Calculated properties

r²SCAN on r²SCAN+rVV10 geometries gives an isolated slab with 2 metal-atom layers built from bulk non-polar Pbcn ZrO2 in the (111) orientation (hkl relative to a 5.0 Å × 5.6 Å × 5.2 Å cell, unpassivated) (remark: not checked against measurements; the Pbcn crystal isn't quite a minimum; it may have no barrier to the lower form; only metastable) a surface energy (mean of both faces) of 1.29 J/m², an energy relative to the bulk monoclinic (P21/c) phase of 1095.0 meV per cation and a magnitude of the difference between its faces' vacuum levels of 0.00 eV.
r²SCAN+rVV10 gives polar orthorhombic (Pca21) ZrO2 with Ga on 6.25% of the cation sites and Nb on 6.25% of the cation sites (stress-free, one quasi-random Zr28Ga2Nb2O64 cell, uniform polarization reversal through the tetragonal structure) a mean travel of the anions relative to the cations of 0.519 Å and an effective charge of an anion over its travel of -1.97 e.
HSE06 hybrid DFT predicts that Mg replacing Si adjacent to a vacancy on the O sublattice in quartz (SiO2) (space group No. 154) (charge +1, spin 1/2, about C1 symmetry, nucleus: Si with 4 O at 1.58 to 1.81 Å, part of the defect, 5.81 Å from the atom with the most spin) (remark: HSE06, which gave the structure, may spread the hole too far; the isotropic part lacks core polarization) has an isotropic ²⁹Si hyperfine coupling a of 0.00 MHz and an axial ²⁹Si hyperfine coupling b (A∥ = a + 2b) of -0.07 MHz.
ωB97M-V//ωB97X-D3(BJ) gives the dissociative attachment of a free electron to PtF3 (gas phase, products PtF2⁻ and F) (remark: not checked against measurements) a thermochemical threshold energy at 0 K of -0.88 eV.
r²SCAN on r²SCAN+rVV10 geometries gives a surface Si atom (bonded to 2 Si and 4 Ti, and to S of the adsorbate; 0.1 Å above the adsorbate-free surface's top heavy atom) beside reacted H2S (split into SH (on Si and Ti) and H (on Si and Ti)) on bare C54-phase TiSi2(001) (adsorbed at an areal density of 0.64/nm²) (remark: the thin slab distorts; the surface is metastable, as it has a lower form; other products may be lower) a Bader charge of Si (ground state) of -0.08 e and a Bader charge of Si (with the core hole, counting its charge) of -0.70 e.
HSE06 on r²SCAN geometries gives an In atom (neighbours O at 2.09, 2.13, 2.15, 2.15 and 2.23 Å; nearest metal Zn at 3.01 Å; 4.16 Å from the defect) at an O vacancy (charge +1; the missing O was bonded to 2 In, 1 Ga and 1 Zn; nearest metals In at 2.4 Å, In at 2.4 Å, Zn at 2.5 Å, Ga at 2.7 Å and Ga at 3.2 Å) in amorphous oxide with a metal composition of In:Ga:Zn = 2:1:3 (remark: not checked against measurements; a learned potential made the glass; it may ionize in a larger cell; this method's Ga and In couplings were 30 to 70% too small in two measured radicals; the isotropic part lacks core polarization; this form is never the stable one in HSE06) an isotropic ¹¹⁵In hyperfine coupling of 57.5 MHz, a principal ¹¹⁵In hyperfine value (smallest in size) of 55.7 MHz, a principal ¹¹⁵In hyperfine value (middle in size) of 56.1 MHz and a principal ¹¹⁵In hyperfine value (largest in size) of 60.8 MHz.
ωB97X-D3(BJ) predicts that gaseous TiHCl2⁺ (singlet, cation of: dichlorohydridotitanium) (remark: a ground state's spin is unsure) has a Hirshfeld charge on the Ti atom of 0.89 e, a Hirshfeld charge on the H atom of -0.02 e and a Hirshfeld charge on each Cl atom of 0.07 e.
HSE06 on r²SCAN geometries gives an O atom (bonded to 3 In and 1 Zn at 1.97 to 2.21 Å) in a-InGaZnO4 (quenched structure 3, no defects) (remark: such values missed their lab check; a learned potential made the glass) a quadrupole coupling C_Q of ¹⁷O of 3.29 MHz.
r2SCAN meta-GGA predicts that antipolar orthorhombic Pbca ZrO2 with a barium cation fraction of 3.12% and a compensating oxygen-vacancy concentration of 1.56% of O sites (in-plane lattice fixed to the polar phase's (001) plane at +2% biaxial strain, most stable orientation of this phase, one Zr31BaO63 special quasirandom structure) (remark: not checked against measurements) has an energy relative to the polar Pca21 film of -20.7 meV per formula unit.
CCSD(T)//ωB97X-D3(BJ) gives the dissociative (e,2e) reaction of gas-phase TeO2(OH) leading to neutral TeO(OH) and the O⁺ ion (remark: not checked against measurements) a thermochemical threshold energy at 0 K of 16.04 eV.
r2SCAN meta-GGA predicts that oxygen-doped wurtzite Al0.75Sc0.25N (6.25% of the anion sites) with 2.08% compensating cation vacancies ((0001) growth plane, -2% biaxial strain, disorder represented by a single quasi-random Al35Sc12N45O3 supercell) (remark: not checked against measurements) has a longitudinal sound speed along c at open circuit of 9.78 km/s.
harmonic transition-state theory on r²SCAN+rVV10//rev-vdW-DF2 predicts that the reaction Al(C2H5)F* → AlF* + C2H5* on Al/Rh-terminated RhAl(110) (remark: the same calculation in rev-vdW-DF2 missed its lab check on barriers) has a log10 of the forward rate constant in s⁻¹ (200 °C) of 7.0, a log10 of the forward rate constant in s⁻¹ (300 °C) of 7.9, a log10 of the forward rate constant in s⁻¹ (400 °C) of 8.6 and a log10 of the backward rate constant in s⁻¹ (300 °C, per site at unit coverages) of 9.3.
r²SCAN-D4/SMD//B3LYP-D4 gives the Ge–H bond-breaking reaction between HF and the GeH(GeH3)2–H cluster model of Ge in water (explicit solvation by 4 extra waters, 1 molar etchant, direct channel, not via an adduct) (remark: this method missed its lab check; ωB97M-V's barriers for Ge and SiGe are far above those from measured etch rates) a Gibbs energy barrier at 25 °C (largest rise from the reactants or any minimum reached first) of 125.8 kJ/mol and a log10 of the Eyring rate per bond in s⁻¹ (25 °C, 1 mol/L of etchant) of -9.2.
HSE06 hybrid DFT gives regular Al-O bond near the a-Al2O3/a-InGaZnO4 interface (0.8 Å into the amorphous Al2O3 from interface 2, total charge 0, reaction: Al-O + H2 → Al-H + H-O) (remark: one path at one site in one model; not checked against measurements) a forward barrier of 0.57 eV.
ωB97X-D3(BJ) predicts that the transition structure for the gas-phase insertion reaction between SiCl(CH3)3 and SiH2 to give CH3Si(CH3)2SiH2Cl (on the singlet potential energy surface) has a Si-Cl distance (breaking bond) of 2.33 Å, a Si-Cl Mayer bond order (breaking bond) of 0.62, a Si-Si distance (forming bond) of 2.65 Å, a Si-Si Mayer bond order (forming bond) of 0.51, a Si-Cl distance (forming bond) of 2.29 Å and a Si-Cl Mayer bond order (forming bond) of 0.66.
ωB97X-D3(BJ) predicts that gaseous Rh((CH3)3CNH)(CH2CHCH2)2 has a dipole moment of 1.93 D.
r²SCAN+rVV10 gives 4-atom Ta nucleus on a W(110) substrate (lowest-energy structure found, unreacted with the surface) (remark: this method missed its lab check) a binding energy per atom against isolated adatoms (positive if bound) of 0.53 eV, an energy to detach one atom as an isolated adatom of 0.85 eV, an energy per atom relative to the bulk metal of 0.39 eV, a binding energy per atom against free atoms (positive if bound) of 7.92 eV and an energy to split into adsorbed clusters of 2 and 2 atoms of 1.26 eV.
PBEsol ΔSCF on r²SCAN+rVV10 geometries gives a C atom (in C2H6N; bonded to 3 H and N; one of 2 alike) of the adsorbed product of the step HfCp(NMe2)3 → Hf(C5H5)(NMe2)2* + NMe2* on Si(100)-p(2×2) (clean, buckled dimers) (adsorbed at an areal density of 0.85/nm²) (remark: its lab check passed, but had no case like this; the product may have lower forms) a core-level C 1s binding energy (from the vacuum level of the adsorbate-free surface, calibrated to one measured line) of 290.38 eV.
r2SCAN meta-GGA gives CsCl-type TiRe a lattice constant a of 3.104 Å. When it is measured, a = 3.118 Å (diffraction).
rev-vdW-DF2 predicts that Ni/Si-terminated NiSi(111) with adsorbed CHCCH has a net Bader charge on the adsorbate of -2.53 e, a work function change on adsorption (one adsorbate per 1.16 nm²) of -0.31 eV and a highest harmonic wavenumber of the adsorbate of 3050 cm-1.
harmonic transition-state theory on rev-vdW-DF2 gives the reaction star-C4* → CCC* + C* on Si-terminated NbSi2(10-12) (star-C4: three bare carbon atoms around a fourth) (remark: this method missed its lab check on barriers; the surface itself rearranges; a lower minimum than the products' lies just after the saddle) a log10 of the backward rate constant in s⁻¹ (300 °C, per site at unit coverages) of 5.5.
r²SCAN with semicore states predicts that an In atom (bonded to 5 O at 2.08 to 2.24 Å) (the higher in coupling of 2 such) in a-In2O3 (quenched structure 3, no defects) (remark: such values missed their lab check, which had only other elements; a learned potential made the glass) has a quadrupole coupling C_Q of ¹¹⁵In of 147 MHz.
BEEF-vdW on rev-vdW-DF2 geometries predicts that an ordered monolayer of the thiol C11H24OS (R-SH → RS* + ½ H2, R = 11-hydroxyundecyl) on clean copper (111) surface (molecules packed at 5.21 per nm², 2 to a cell) (remark: not checked against measurements; without the metal adatoms that real thiolates bind) has a reaction energy per molecule (from the uncoated surface and the gas, negative if favourable) of -1.42 eV.
DD-r²SCAN predicts that a vacancy of Ga in β-Ga2O3 (space group C2/m) (on the Ga site with 4 O neighbours at a mean 1.84 Å, net spin 2 μB at charge -1 and 1 μB at charge -2, in a metastable form at charge -1) (remark: one charge is never the lowest (negative U)) has a mass-weighted displacement ΔQ between the charge states (-1/-2) of 2.56 amu^½ Å and a largest displacement of an atom between the charge states (-1/-2) of 0.15 Å.
RPBE//rev-vdW-DF2 predicts that the reaction Mo((CH3)3CN)2(N(CH3)2)2(NH2)* → Mo((CH3)3CN)2(N(CH3)2)(NH2)* + N(CH3)2* on Mo/N-terminated β-Mo2N(001) has an activation barrier from the adsorbed reactant of 0.11 eV.
transition-state theory with Eckart tunneling on CCSD(T)//ωB97X-D3(BJ) predicts that the gas-phase protolysis AlH(CH3)2 + HI → AlH(CH3)I + CH4 (remark: the same calculation in ωB97M-V missed its lab check on rates; its basis overbinds saddles with such heavy atoms, so the barrier is probably too low) has a log10 of the rate constant in cm³ molecule⁻¹ s⁻¹ (100 °C, high-pressure limit) of -14.8, a log10 of the rate constant in cm³ molecule⁻¹ s⁻¹ (200 °C, high-pressure limit) of -14.4, a log10 of the rate constant in cm³ molecule⁻¹ s⁻¹ (300 °C, high-pressure limit) of -14.1 and a log10 of the rate constant in cm³ molecule⁻¹ s⁻¹ (400 °C, high-pressure limit) of -13.8.
rev-vdW-DF2 predicts that solid C12H28GeO4 (SMILES CC(C)[O][Ge]([O]C(C)C)([O]C(C)C)[O]C(C)C) (molecular crystal, space group I41/a, 2 formula units per primitive cell) (remark: this method missed its lab check on differences between like compounds; this functional's sublimation energies depend on the pseudopotentials) has a static sublimation energy (no vibrations) of 106.4 kJ/mol, a sublimation enthalpy at 298 K of 102.2 kJ/mol, an energy to separate the crystal into unrelaxed molecules of 113.9 kJ/mol and an energy change of a free molecule on relaxing from its shape in the crystal of -7.6 kJ/mol.
r2SCAN meta-GGA predicts that a vacancy on the O sublattice in θ-Al2O3 (space group No. 12) (most stable geometry for each charge state) (remark: not checked against measurements) has a lowest principal value of the elastic dipole (positive if it expands the crystal) (charge +2, Fermi level at the valence band top) of -1.1 eV, a middle principal value of the elastic dipole (positive if it expands the crystal) (charge +2, Fermi level at the valence band top) of -0.1 eV and a highest principal value of the elastic dipole (positive if it expands the crystal) (charge +2, Fermi level at the valence band top) of 10.9 eV.
harmonic transition-state theory on optB88-vdW//rev-vdW-DF2 predicts that the reaction cyclo[CH(SiCl2)CHCHCHCH]* → (Cp)* + SiCl2* on Si-terminated tetragonal MoSi2(112) (remark: the same calculation in rev-vdW-DF2 missed its lab check on barriers; the surface itself rearranges) has a log10 of the forward rate constant in s⁻¹ (200 °C) of 0.8, a log10 of the forward rate constant in s⁻¹ (300 °C) of 3.1, a log10 of the forward rate constant in s⁻¹ (400 °C) of 4.7 and a log10 of the backward rate constant in s⁻¹ (300 °C, per site at unit coverages) of 6.9.
r²SCAN+rVV10 gives the reaction Mg(NH2)* + Cl* + NH3(g) → Mg(NH2)2* + HCl(g) at a top Mg atom (originally bonded to 5 Cl) on MgCl2(10-14) (1.56 nm² cell) (remark: not checked against measurements) a reaction energy of the ligand's uptake of 1.09 eV.
DD-PBE0 on HSE06 geometries predicts that an interstitial H atom adjacent to an interstitial H atom in monoclinic HfO2 (charge state -1, total spin 1/2, approximate point group Ci (-1)) (remark: this charge is never the stable one) has a net spin on all the H atoms of 0.42 electrons, a net spin on all the Hf atoms of 0.37 electrons and a net spin on all the O atoms of 0.21 electrons.
r²SCAN+rVV10 gives the reaction Mo(C6H6)2 → Mo(C6H6)* + C6H6 on amorphous Si3N4, surface groups: 4.3 NH2/nm² + 4.3 NH/nm² (1.16 nm² supercell) (remark: this method missed its lab check on barriers; a lower path may exist; its edge-sharing tetrahedra may be unusually reactive; one patch of a glass that a learned potential made; the saddle may be that of another motion; the slab has a lower form) an activation barrier (from the adsorbed state) of 2.09 eV.